DFT results

Crystal & Symmetry & Case & Theory & Remark & Calculated widest gap near the Fermi level [eV] & Calculated gap between filled and empty levels [eV] & measured \\
\hline
Mg2CuInSe4 & Cm & neutral In vacancy, 32-atom cell & LDA+U & doubtful: the moment doesn't fit the electron count, so bands are partly filled on this k-mesh & 0.438 & 0.000 & - \\
Ga2NP & P1 & S substituting for P (site 2 of 2), 1 in 8 & hybrid DFT (HSE06) & - & 1.120 & 0.000 & - \\
MgZnHfO4 & Imma & neutral Mg-on-Hf antisite, 28-atom cell & DFT (r2SCAN) & - & 3.804 & 0.000 & - \\
MoSSe & Pmma & neutral Se vacancy, 24-atom cell & HSE06+D3(BJ) & - & 0.514 & 0.514 & MoSSe (P3m1): optical gap = 1.68 eV (film, 1 layer, photoluminescence) \\